DFT results

Crystal & Symmetry & Case & Functional & Remark & Longitudinal speed of sound in a polycrystal [km/s] & Transverse speed of sound in a polycrystal [km/s] & Elastic Debye temperature [K] & experimental value \\
\hline
BaYAg₄ & F4̄3m, No. 216 & - & PET-OMAD-S (machine-learned potential) & - & 3.116 & 1.328 & 158.2 & - \\
Tl₃PoF & Pm3̄m, No. 221 & - & PET-MAD-S 1.6 (machine-learned potential) & - & 2.155 & 1.090 & 116.1 & - \\
Ga2AlSb2As & C2221 & - & GGA-PBEsol & - & 4.501 & 2.579 & 285.9 & - \\
AuSn & R-3m & - & GGA-PBEsol & - & 2.786 & 1.125 & 134.7 & - \\
LiLuNiSi & F4̄3m, No. 216 & lattice fixed to that of LiScNiSi & MACE-MPA-0 (machine-learned potential) & - & 5.894 & 3.347 & 466.6 & - \\
Cu7Pb & Fm-3m & - & SevenNet-0 (machine-learned potential) & - & 3.810 & 1.668 & 232.6 & - \\
NaPb4Ta3O12 & Im-3m & - & MACE-MPA-0 (machine-learned potential) & - & 4.862 & 2.626 & 361.0 & - \\
SrMnPb & P4/nmm, No. 129 & - & GGA-PBEsol & not the ground state & 3.094 & 1.767 & 192.9 & - \\
Fe₃As & Pm3̄m, No. 221 & - & MACE-MPA-0 (machine-learned potential) & - & 4.596 & 2.123 & 309.7 & - \\
rock-salt ThN & Fm-3m & - & CHGNet 0.3.0 (machine-learned potential) & - & 4.867 & 2.180 & 283.2 & Debye temperature 284 K (calorimetric) \\
NbMn₂Ga & Fm3̄m, No. 225 & lattice fixed to that of MoMn₂Ga & MACE-MPA-0 (machine-learned potential) & - & 6.687 & 3.619 & 509.0 & - \\
Pt₃Pb₇ & Im3̄m, No. 229 & - & MACE-MPA-0 (machine-learned potential) & - & 2.473 & 0.961 & 109.7 & - \\
Mo3Au & Pm-3n & - & PET-OMat-S (machine-learned potential) & - & 4.885 & 1.999 & 266.9 & - \\
antiperovskite Lu₃AlC & - & - & PET-OMat-S (machine-learned potential) & - & 4.591 & 2.901 & 342.7 & - \\
Lu₄P₃Bi & Pm3̄m, No. 221 & - & r2SCAN meta-GGA & - & 4.226 & 2.567 & 295.3 & - \\
Nb₃Cr & P4/mmm, No. 123 & - & GGA-PBEsol & - & 5.364 & 2.099 & 281.6 & - \\
PdTe₂ & Pa3̄, No. 205 & - & PET-MAD-S 1.6 (machine-learned potential) & - & 3.317 & 1.404 & 161.0 & PdTe2 (trigonal CdI2 type, P-3m1): Debye temperature 202 K (single crystal, calorimetric, thermal relaxation calorimetry) \\
Mg₂Pd & Fm3̄m, No. 225 & - & CHGNet 0.3.0 (machine-learned potential) & - & 3.837 & 1.623 & 197.1 & - \\
NbRuCo₄ & F4̄3m, No. 216 & - & MACE-MPA-0 (machine-learned potential) & - & 6.107 & 3.163 & 455.5 & - \\
W₄NiGaS₈ & F4̄3m, No. 216 & - & MACE-MPA-0 (machine-learned potential) & - & 5.560 & 2.867 & 368.9 & - \\
AlYAg₂ & Fm3̄m, No. 225 & - & PET-OMAD-S (machine-learned potential) & - & 3.884 & 1.517 & 191.5 & - \\
L12 Ni₃Fe & Pm3̄m, No. 221 & - & EAM (force field) & - & 7.399 & 4.118 & 626.2 & Ni3Fe (phase not stated): Debye temperature 400 K (calorimetric, approximate value, specific heat) \\
Cr₇Si & Pm3̄, No. 200 & - & MACE-MPA-0 (machine-learned potential) & - & 7.615 & 4.184 & 613.0 & - \\
Ir₇Ga & Fm3̄m, No. 225 & - & GFN1-xTB (tight binding) & - & 4.208 & 2.478 & 335.2 & - \\